Simulation summary

| formula | symmetry | theory | bulk modulus [GPa] | measured |
|---|---|---|---|---|
| 3C-SiC | F-43m | MACE-MPA-0 (machine-learned potential) | 217 | bulk modulus = 228 GPa (zinc-blende (B3, 3C), powder, 300 K, in situ synchrotron XRD) |
| B₄PN₃ | #221 | GFN1-xTB (tight binding) | 274 | - |
| tantalum (Ta) | #229 | PBEsol | 208 | bulk modulus = 191 GPa (bcc) |
| Sn₂SiGe₃N₈ | #6 | PET-MAD-S 1.6 (machine-learned potential) | 129 | - |
| SnCdAg₂ | #11 | PET-MAD-S 1.6 (machine-learned potential) | 70 | - |
| Al₂Ga₂PNSb₂ | #3 | r2SCAN | 76 | - |
| Zr2Nb3Si2N3 | Cm | MACE-MPA-0 (machine-learned potential) | 170 | - |
| bcc Fe | Im-3m | MACE-MPA-0 (machine-learned potential) | 204 | bulk modulus = 170 GPa (α) |
| TaFe | Pm-3m | PBEsol | 242 | - |
| PbZnCdO₄ | #51 | MACE-MPA-0+D3(BJ) (machine-learned potential) | 122 | - |
| Pb₄TeSe₃ | #221 | GFN1-xTB (tight binding) | 98 | - |
| Sr₆KRb | #187 | PET-OMat-S (machine-learned potential) | 8 | - |